Calculated properties

At the PBE level, HfZrCN in No. 187 (-3% biaxial strain in the (0001) plane, other dimensions held) shows a computed bandgap of 0.00 eV.
According to r2SCAN, HfW3C2 in P63/mmc has a DOS within ~0.4 eV of E_F of 0.678 states/eV per atom.
At the PBE level, GaAlN2 in No. 156 (-2.25% uniaxial strain along [0001]) shows a ⟨ε_⊥⟩ of 0.457 %.
In the lab, WS2 (R3m) shows a volume of 17.74 Å³/atom (diffraction). According to GFN1-xTB (tight binding), 3R-tungsten disulfide in No. 160 has a cell volume per atom of 16.9 Å3/atom.
According to PET-MAD-S 1.6 (machine-learned potential), a sheet of CuTe2Br (on the lattice of CuTe2Cl) (remark: without LO-TO splitting) has a highest Γ-point phonon frequency of 198 cm-1.
In experiments on unstrained Sr2MgWO6 (I4/m), the highest zone-centre phonon is 857 cm⁻¹ (powder, Raman). According to PBE, strontium magnesium tungstate (Sr2MgWO6) in No. 87 (+2% biaxial strain in the (001) plane, other dimensions held) (remark: without LO-TO splitting) has a highest Γ-point phonon frequency of 785 cm-1.
According to PBEsol, Al4P2AsSb in No. 111 has a harmonic average of the effective mass of holes over crystal directions of 0.253 m0, a modulus of rigidity (Hill average) of 38.64 GPa, a VRH-averaged elastic modulus E of 98.49 GPa, an elastic constant C11 of 108.3 GPa and an elastic constant C12 of 55.35 GPa.
According to PBE, CdZn7S8 in P3m1 (+1.8% shear strain between [0001] and [1-100]) has a frequency of the lowest Γ-point optical mode (negative values denote imaginary frequencies) of 29.19 cm-1, a direction-averaged optical dielectric constant of 5.997 and an orientationally averaged refractive index in the long-wavelength limit of 2.449.
At the BLYP level, CoRu in No. 194 shows a cell volume per atom of 13.1 Å3/atom.
At the PBEsol level, titanium orthosilicate (TiSiO4) in No. 216 shows a compression modulus of 116 GPa.
Experiment gives unstrained YNbO4 (C2/c) an optical gap of 4.3 eV (luminescence excitation spectrum). At the PBE level, yttrium niobate (YNbO4) in No. 14 (on the lattice of InNbO4) shows a computed bandgap of 2.69 eV.
Experiment gives TiSe2 (P-3m1) a volume of 21.80 Å³/atom (diffraction). According to rev-vdW-DF2, 1T-titanium diselenide in No. 164 has a cell volume per atom of 21.4 Å3/atom.
When BaCO3 (witherite, Pnma) is measured, the formation enthalpy is -1219 kJ/mol, or -2.527 eV/atom (298 K). According to SCAN, barium carbonate (BaCO3) in No. 194 (remark: doubtful: it includes the strain energy of another functional's geometry) has a formation energy of -2.39 eV/atom.
According to PBEsol, Sr4ZrTi3O12 in No. 47 (+1% biaxial strain in the (010) plane, other dimensions held) has a strain energy of 2.889 meV/atom and an average in-plane stress (tensile positive) of 4.037 GPa.
Experiment gives Mg0.5Zn0.5O (alloy) a band gap of 4.5 eV (film). At the AM05 level, MgZnO2 in Pm shows a computed bandgap of 1.63 eV.
According to PW91, IrCo3GeSi3 in No. 146 (at 2.5 GPa) has a cell volume per atom of 11.9 Å3/atom.
At the PBE level, Zn3Ge2 in No. 127 (at 16 GPa) shows a DOS within ~0.2 eV of E_F of 0.330 states/eV per atom.
At the PBE level, Cr3PO7 in No. 160 (remark: doubtful) shows a computed bandgap of 0.00 eV.
According to PBE+U, CaNi3Mn4O12 in Im-3 has a cell volume per atom of 9.8 Å3/atom.
In the lab, BN (h-BN, P63/mmc) at ambient pressure shows a bulk modulus of 36.7 GPa. At the GFN1-xTB (tight binding) level, h-boron nitride (at 3 GPa) shows a compression modulus of 164 GPa.
At the TPSS level, Ga5PAs4 in No. 8 shows a cell volume per atom of 22.7 Å3/atom.
In experiments on BiScO3 (C2), the volume is 13.73 Å³/atom (diffraction). At the PET-MAD-S 1.6 (machine-learned potential) level, bismuth scandate (BiScO3) in No. 161 shows a cell volume per atom of 13.7 Å3/atom.
At the PBEsol level, CdHgS2 in No. 46 shows a cell volume per atom of 25.1 Å3/atom.
According to PBE, AlTaO4 in C2/m (+4.5% uniaxial strain along [010], other dimensions held) has a strain energy of 22.82 meV/atom and a uniaxial stress (+ tensile, − compressive) of 13.08 GPa.